compound, symmetry, lab value, theory, result
Rh₂SrY, "P4/mmm, No. 123", -, DFT (r2SCAN), Y 4d PDOS per atom integrated over occupied states 2.0; centre of gravity of the occupied Y 4d states with respect to the Fermi energy -2.25 eV; Rh 4d PDOS per atom integrated over occupied states 8.7; centre of gravity of the occupied Rh 4d states with respect to the Fermi energy -1.82 eV
SnTa(PO4)3, R3c, -, r2SCAN + SOC, r²SCAN energy gap with spin-orbit interaction 4.32 eV
GdTaO4, Cmc21, -, DFT (r2SCAN), mean Bader basin volume V_Bader of Gd 15.2 Å^3; mean Bader basin volume V_Bader of Ta 9.0 Å^3; mean Bader basin volume V_Bader of O 13.8 Å^3
ClI₂KMg, "P2₁/m, No. 11", -, r2SCAN+rVV10, "computed smallest direct band-gap energy E_g,dir 4.35 eV; computed E_g^SOC 4.15 eV"
Ag₈Al₄Ga, "Amm2, No. 38", -, DFT (r2SCAN), average Bader charge of Ag -0.48 e; average Bader charge of Ga -0.03 e; average Bader charge of Al 0.96 e
C₆H₂KN₃O₇, "P2₁/m, No. 11", "volume 11.93 Å³/atom (295 K, diffraction)", r2SCAN+rVV10, cell volume per atom 11.1 Å³/atom
Ca4DyO(BO3)3, Cm, -, DFT (r2SCAN), elastic constant C11 182 GPa; elastic constant C12 70.9 GPa; elastic constant C13 85.8 GPa; elastic constant C22 185 GPa; elastic constant C23 72.1 GPa; elastic constant C33 170 GPa
Ge₄La₂Pd₃Sn, "P4̄m2, No. 115", -, DFT (r2SCAN), DOS(E_F) 0.29 per eV per atom